Computed values

DFT-r2SCAN run on wurtzite-stannite Cu2CdSiS4 finished: bulk modulus = 80 GPa
DFT-r2SCAN run on strontium monouranate (R-3m, rhombohedral) finished: average volume per atom = 13.7 Å³/atom
DFT-r2SCAN run on Mg3TiO4 (Pm-3m, cubic) finished: average volume per atom = 9.6 Å³/atom
DFT-r2SCAN run on CaScPt2 (P4/mmm), neutral Sc vacancy, Sc-rich finished: defect formation enthalpy ΔHf = 3.73 eV
r²SCAN+rVV10 run on HgBiSb (P3m1) finished: density = 9.70 g cm⁻³, energy relative to competing phases = 59 meV atom⁻¹, E_coh per atom = 1.98 eV atom⁻¹, electronic density of states at the Fermi level N(EF) = 0.31 per eV per atom
r²SCAN+rVV10 run on LuAlO3 (Pnma), (010) surface finished: ionisation energy I at the semilocal level = 5.86 eV, semi-local DFT electron affinity (EA) = -0.89 eV
r²SCAN+rVV10 run on TlNdTe2 (R-3m, rhombohedral) finished: density = 6.95 g cm⁻³, energy relative to competing phases = -31 meV atom⁻¹; vs experiment: density 6.9 g/cm³ (α-NaFeO2 type, X-ray density)
DFT-r2SCAN run on ZrAl3-type Pd3Tl (I4/mmm), (114) surface finished: adsorption energy of intact H2O (r²SCAN) = -0.39 eV
DFT-r2SCAN run on MgBe2Te3 (Cmc2_1, orthorhombic) finished: E_f = -0.63 eV atom⁻¹
r²SCAN+rVV10 run on ReSi2 (I4/mmm), (110) surface finished: surface formation energy = 0.63 J m-2
DFT-r2SCAN run on wurtzite-stannite Cu2MgSiSe4 finished: E_f = -0.64 eV atom⁻¹
DFT-r2SCAN run on antifluorite Rb2Te (Fm-3m) finished: modulus of elasticity in shear = 5 GPa, E-modulus = 14 GPa
DFT-r2SCAN run on ScMgB (P-3m1, trigonal) finished: surface energy γ of the lowest-energy face in its most stable termination = 0.74 J m-2, work function Φ for the most stable facet and termination = 3.92 eV
DFT-HSE06 run on V2MoO8 (Cmm2) finished: computed smallest valence-to-conduction band separation at the same k-point = 2.61 eV
DFT-r2SCAN run on B16As8P7N (I-4, tetragonal), (211) surface (remark: may be polar) finished: surface formation energy = 1.86 J m-2
DFT-HSE06 run on CaGa2S4 (Cccm) finished: computed band gap Eg = 3.75 eV; vs experiment: CaGa2S4 (orthorhombic, Fddd): band gap 4.2 eV
r²SCAN+rVV10 run on SrGdBi (P4/nmm, tetragonal) (remark: the magnetic order is undecided) finished: maximum local moment m_max = 7.77 Bohr magnetons, saturation magnetic polarisation Js = 0.98 T, magnitude of the spin polarisation P at the Fermi energy = 11 %, energetic preference for ferromagnetism over the lowest-lying alternative ordering = 4 meV per magnetic atom
GW (G₀W₀@r²SCAN) run on ZnGa2GeN4 (I-42m, tetragonal), start: r²SCAN finished: computed band gap Eg = 3.30 eV; vs experiment: ZnGa2GeN4 (alloy, P63mc): band gap 3.02 eV
DFT-HSE06 run on LaGaOSe2 (Pca2_1, orthorhombic) finished: computed band gap Eg = 2.50 eV
DFT-r2SCAN run on Mn2Fe3 (C2/c, monoclinic), (010) surface finished: surface formation energy = 2.04 J m-2
DFT-PBEsol run on VGe2 (P6222), (11-20) surface finished: surface formation energy = 1.60 J m-2
DFT-r2SCAN run on Tl8ZrTi7W8O40F8 (Cm, monoclinic), (20-1) surface finished: surface formation energy = 0.66 J m-2
DFT-r2SCAN run on spinel cobalt rhodium oxide, (111) surface finished: surface formation energy = 1.51 J m-2
DFT-r2SCAN run on NpCo2Ge2 (I4/mmm) finished: E_f = -0.45 eV atom⁻¹